Formula  Symmetry  Case  Theory  Remark  Result  experiment
Mn2Ni4MgGa  R-3m  -  MACE-MPA-0 (machine-learned potential)  -  formation energy -0.2 eV per atom  -
Cs4HfSnCl12  R-3m  -  DFT (PBEsol)  -  theoretical band gap 3.0 eV  -
BaSr2Zr3O9  P-3m1  -  DFT (PBEsol)  -  volume 14 Å³ per atom  -
fcc Pt  -  -  DFT (PBE)  -  bulk modulus 251 GPa  bulk modulus = 273 GPa (300 K, Vinet fit, IXS)
AuInSn  P3m1  -  DFT (PBE)  -  formation energy -0.1 eV per atom  -
Hf3Si3N8  Pm  -  DFT (PBE)  -  theoretical band gap 2.2 eV  -
Ge4S2SeTe  Pm  -  DFT-LDA  doubtful: it includes the strain energy of another functional's geometry  formation energy -0.2 eV per atom  -
Cd3S2Se  P3m1  -  DFT (PBEsol)  -  volume 26 Å³ per atom  -
Fe7Ni  C2/m  under biaxial strain of -2% in the (001) plane  DFT-LDA  -  longest distance from Ni to its first shell of neighbours 2.403 Å; strain normal to the (001) plane 1.331 %  -
HfMoS4  -  2D slab, in-plane strain: +0.75%, biaxial  DFT-LDA  -  work function 6.4 eV  -
fcc Ag  -  -  DFT-LDA  -  mean Fermi velocity 14.31 10⁵ m/s; energy relative to the hcp structure -6.52 meV/atom  -
InGa2Al3N6  Cm  uniaxial strain ε = +0.5% along [001]  DFT (PBEsol)  -  volume 12 Å³ per atom  -
In5Al2GaTe8  C2  -  PET-OMat-S (machine-learned potential)  -  volume 33 Å³ per atom  -
Cd6S5Se  Cm  -  DFT (PBEsol)  -  volume 25 Å³ per atom  -
SbOBr3  C2/m  -  rVV10  without LO-TO splitting  highest zone-center phonon frequency 680 cm⁻¹  -
BeCd4Se2Te3  Cm  uniaxial strain ε = -2% along [001]  PET-OMAD-S+D3(BJ) (machine-learned potential)  -  energy relative to the unstrained cell 1.032 meV/atom; uniaxial stress, positive in tension -0.560 GPa  -
A-type Y2O3  -  applied [11-20]–[0001] shear of +4.5%  DFT (PBEsol)  without LO-TO splitting  highest zone-center phonon frequency 516 cm⁻¹  unstrained Y2O3 (Ia-3): highest zone-centre phonon = 592 cm⁻¹ (powder, Raman)
KBiHf2O6  P4/mmm  -  DFT-LDA  -  theoretical band gap 2.1 eV  -
NiO  R-3m  +1.2% biaxial strain in the (11-20) plane  DFT (PBEsol)  -  largest spin moment on one atom 1.269 μB; energy relative to the unstrained cell 2.172 meV/atom; mean in-plane stress, positive in tension 3.505 GPa  unstrained NiO (NaCl type, rhombohedrally distorted, R-3m): ordered moment = 1.8 μB (for Ni)
matlockite-type CaHBr  -  -  PBE+D3(BJ)  -  lowest optical phonon at the zone centre (negative if imaginary) 84.73 cm⁻¹  -
Sc5N4P  C2/m  -  DFT-LDA  -  density of states within about 0.2 eV of the Fermi level 0.093 states/eV per atom  -
NbAs  I41md  -  DFT (PBE)  -  shear modulus (Hill average) 82.68 GPa; Young's modulus (Hill average) 211.6 GPa; elastic constant C11 265.2 GPa; elastic constant C12 141.9 GPa; elastic constant C13 106.2 GPa; elastic constant C33 216.5 GPa  -
BiScO3  P3m1  -  GW (G₀W₀@PBE)  -  theoretical band gap 1.7 eV  -
Ti3VO8  C2/m  -1.5% biaxial strain in the (100) plane  DFT (PBEsol)  -  net magnetic moment 0.1 μB per atom  -